Simulation summary

| formula | space group | system | functional | remark | result | experiment |
|---|---|---|---|---|---|---|
| tetragonal SrTiO3 | #140 | - | PBEsol | - | volume per atom 11.8 Å^3/atom | volume = 11.84 Å³/atom (diffraction) |
| trigonal Ga2GeSb2Te7 | #164 | - | rVV10 | - | minimum optical phonon frequency ω_min at the Γ point (imaginary modes negative) -65.34 cm⁻¹ | - |
| tetragonal NbWRu6Si4 | #139 | ε_[001] = +0.5%, uniaxial | HSE06 | - | electronic density of states near the Fermi level (within about 0.4 eV) 0.347 states/eV per atom | - |
| orthorhombic ordered Ti0.25Zr0.75N | #47 | - | PBEsol | - | e-ph coupling constant 0.776; electronic mean free path ℓ at 300 K 4.364 nm | - |
| monoclinic AlBiO2 | #12 | - | r²SCAN | - | electronic density of states near the Fermi level (within about 0.4 eV) 0.128 states/eV per atom | - |
| tetragonal LaCuO | #129 | - | mBEEF | - | electronic density of states near the Fermi level (within about 0.2 eV) 0.238 states/eV per atom | - |
| SnSi7C2Ge6 | Imm2 | - | r²SCAN | without LO-TO splitting | top zone-centre optical mode 588 cm⁻¹ | - |
| trigonal ordered Cd0.5Hg0.5Se | #156 | SL with (m, n) = (4, 4) | PBEsol | - | lattice thermal conductivity κ⊥ (normal to c) at 300 K 1.392 W/mK | - |
| tetragonal CuNiSb | #129 | - | HSE06 | - | electronic density of states near the Fermi level (within about 0.2 eV) 0.412 states/eV per atom | - |
| tetragonal CuHg2GaTe4 | #121 | - | PET-OMat-S (machine-learned potential) | - | minimum optical phonon frequency ω_min at the Γ point (imaginary modes negative) 30.16 cm⁻¹; lattice thermal conductivity at 300 K, averaged over x, y and z 1.409 W/mK; lattice thermal conductivity κ⊥ (normal to c) at 300 K 1.571 W/mK; c-axis phonon thermal conductivity κph at T = 300 K 1.087 W/mK; directionally averaged lattice thermal conductivity at 300 K without isotope scattering 1.417 W/mK | - |
| rhombohedral Sr2SI2 | #166 | - | vdW-DF3-opt2 | - | volume per atom 36.4 Å^3/atom | - |
| rhombohedral TiTeH2 | #166 | lattice parameters set to HfTeH2 values | LDA | - | theoretical bandgap energy 0.00 eV | - |
| cubic Co7Ge | #225 | - | PBEsol+SOC | - | electronic density of states near the Fermi level (within about 0.2 eV) 1.355 states/eV per atom; largest atomic spin magnetic moment 1.632 μ_B; maximum on-site orbital magnetic moment (absolute value) 0.078 μ_B | - |
| tetragonal MnNi2AuN | #123 | - | PBEsol | - | net magnetic moment μ 0.74 μB/atom | - |
| white tin (Sn) | - | ε_[110] = -1.5%, uniaxial | r²SCAN | - | volume per atom 27.4 Å^3/atom | unstrained Sn (I41/amd): volume = 27.05 Å³/atom (diffraction) |
| rhombohedral BaIrGa2 | #166 | - | PBEsol | - | bulk elastic modulus 74 GPa | - |